DFT results

| Crystal | Space group | System | observed | Theory | Result |
|---|---|---|---|---|---|
| FeSi2 | Cmce | +3% biaxial strain in the (100) plane, other dimensions held | unstrained FeSi2 (Cmce): hole mass = 0.9 m_e (multi-band fit to Udono's measured conductivity) | r²SCAN | hole effective mass m$_{h}$* harmonically averaged over directions 0.256 m_e; E(ε) − E(0) 33.36 meV per atom; average in-plane stress (tensile positive) 13.53 GPa |
| Zn4NiAuGa2 | P4/mmm | - | - | MGGAC | N(E) within ~0.2 eV of E$_{F}$ 0.343 states/eV per atom |
| MgPt$_{4}$Sn$_{2}$Sr | R$\bar{3}$m | +0.5% uniaxial strain along [0001] | - | r²SCAN | mean transverse strain ε$_{trans}$ -0.091 % |
| Mg4S2SeTe | P3m1 | - | - | PBEsol | softest optical mode frequency at q = 0 (negative if unstable) 35.01 1/cm |
| α-O$_{2}$Pb | Pbcn | -2.4% uniaxial strain along [100] | unstrained O2Pb (β, P42/mnm): optical gap = 1.7 eV | HSE12 | calculated energy band gap 0.5 eV |
| Co$_{3}$Ir$_{3}$W$_{2}$ | Pm | - | - | PBEsol+DMFT | calculated energy band gap 0.0 eV |
| BaIn$_{2}$Ir | Cmcm | at 2 GPa | BaIn2Ir (Cmcm) at ambient pressure: volume = 25.71 Å³/atom (diffraction) | PBEsol | cell volume per atom 24 Å³ per atom |
| CoCu$_{3}$Sn$_{4}$ | P$\bar{3}$m1 | - | - | MACE-MPA-0 (machine-learned potential) | cell volume per atom 19 Å³ per atom |
| Cu$_{2}$Ga$_{5}$Ti | I4/mmm | +1% biaxial strain in the (001) plane, other dimensions held | - | PET-OMAD-S (machine-learned potential) | E(ε) − E(0) 2.028 meV per atom; average in-plane stress (tensile positive) 2.228 GPa |
| CoSe$_{8}$V$_{4}$ | C2/m | on the lattice of Ti4CoSe8 | - | HISS | total magnetic moment per atom 0.5 μB per atom |
| S$_{2}$Se$_{2}$SnZr | P3m1 | -2.4% biaxial strain in the (0001) plane | - | rev-vdW-DF2 | E(ε) − E(0) 12.99 meV per atom; average in-plane stress (tensile positive) -3.659 GPa |
| Pb$_{3}$S$_{4}$Se$_{2}$Sn$_{3}$ | P3m1 | -1% uniaxial strain along [11-20] | - | r²SCAN | uniaxial tensile stress (negative in compression) -0.506 GPa |